Computed values

compound	symmetry	case	theory	remark	volume [Å³ per atom]	expt.
GeO₄Sr₂	Fddd, No. 70	-	r²SCAN	-	16.1	-
Mn3Al5	Cmmm	+0.75% biaxial strain in the (001) plane	GGA-PBEsol	-	13.5	-
TaV₂	Cmmm, No. 65	+1.6% strain applied along the [100] axis	GGA-PBEsol	-	14.7	unstrained TaV2 (Fd-3m): volume = 15.29 Å³/atom (diffraction)
BaCdO₂	P3₁21, No. 152	-	r²SCAN	-	19.7	BaCdO2 (Pnma): volume = 16.86 Å³/atom (diffraction)
Tl2AgSb	Amm2	-	GGA-PBEsol	-	27.7	-
C₂GaW₃	P6₃/mmc, No. 194	under an applied pressure of 4 GPa	CHGNet 0.3.0 (machine-learned potential)	-	12.3	-
CuLa₃S₇Zr	P6₃, No. 173	(101̄0) biaxial strain, ε = -2.4%	r²SCAN	-	23.5	-
AlC₂V₄Zn	P6̄m2, No. 187	+1% strain applied along the [11̄00] axis	GGA-PBEsol	-	11.7	-
C₃₈H₄₀Cl₆N₆O₂S₂	P1̄, No. 2	-	PET-OMAD-S+D3(BJ) (machine-learned potential)	doubtful: the cell isn't fully relaxed	10.3	volume = 11.05 Å³/atom (173 K, diffraction)
FNa₂S₂V	C2/m, No. 12	under an applied pressure of 16 GPa	HSE	doubtful: it relaxed to a cell whose proportions differ from the given one's by over 8%	13.5	-
CFeGaLa₂	P4/mmm, No. 123	-	GGA-PBEsol	-	20.4	-
AsIn₆N₅	P31m, No. 157	-	PBEsol0	-	16.7	-
O₆V₂Zn	C2, No. 5	-	GGA-PBEsol	doubtful: the cell's symmetry or starting geometry may have kept it from a lower structure	13.1	volume = 11.07 Å³/atom (diffraction)
γ-glycine (C2H5NO2)	P31	at 1 GPa	r2SCAN+D3(BJ)	-	7.3	C2H5NO2 (P31) at ambient pressure: volume = 7.80 Å³/atom (173 K, diffraction)
CoIr₂W	Amm2, No. 38	-	GGA-PBEsol	-	13.4	-
hexagonal C40 Si₂Ti	-	under an applied pressure of 4.5 GPa	HSE	-	13.5	Si2Ti (Fddd) at ambient pressure: volume = 14.14 Å³/atom (diffraction)
AgCu	P2₁/m, No. 11	+0.75% strain applied along the [001] axis	GGA-PBEsol	-	14.1	-
Al₃GaHf₂	R3̄m, No. 166	-	GGA-PBEsol	-	16.7	-
CoNi₄PtSi₆	Pmm2, No. 25	-	SevenNet-l3i5 (machine-learned potential)	-	11.9	-
AsIn₆Sb₅	Pmm2, No. 25	-	r²SCAN	-	34.1	-
fluorite-type SiO2	Fm-3m	-	MACE-MPA-0 (machine-learned potential)	-	8.0	SiO2 (P3221): volume = 12.55 Å³/atom (diffraction)
Zr4N3O	Cmmm	-	SevenNet-l3i5 (machine-learned potential)	-	12.3	-
K₂Mn₂SSeTe	Cm, No. 8	-	GGA-PBEsol	-	28.2	-
CoMgO₂	P4/mmm, No. 123	-	MACE-MPA-0 (machine-learned potential)	not the ground state	10.0	-
Mg₆S₅Se	R3m, No. 160	-	GGA-PBEsol	-	23.1	-
Au₄Br₈CdHg	Amm2, No. 38	-	GGA-PBEsol	doubtful: it relaxed to a cell whose proportions differ from the given one's by over 8%	30.0	-
NbO₈Sc₂Ta	Pnc2, No. 30	under an applied pressure of 16 GPa	r²SCAN	-	10.8	-
BiO₂	P4₂/mnm, No. 136	-	r²SCAN	-	15.4	BiO2 (P21/m): volume = 23.80 Å³/atom (298 K, diffraction)
Au5Cu3	I4mm	-	HSE03	-	15.6	-
BeHg₄Se₃Te₂	Imm2, No. 44	-	r²SCAN	-	29.1	-
O₃RuSr	Imma, No. 74	-	r²SCAN	-	12.2	O3RuSr (Pnma): volume = 12.08 Å³/atom (diffraction)
romarchite (OSn)	-	-1.2% strain applied along the [110] axis	rVV10	-	18.6	unstrained OSn (P4/nmm): volume = 17.46 Å³/atom (diffraction)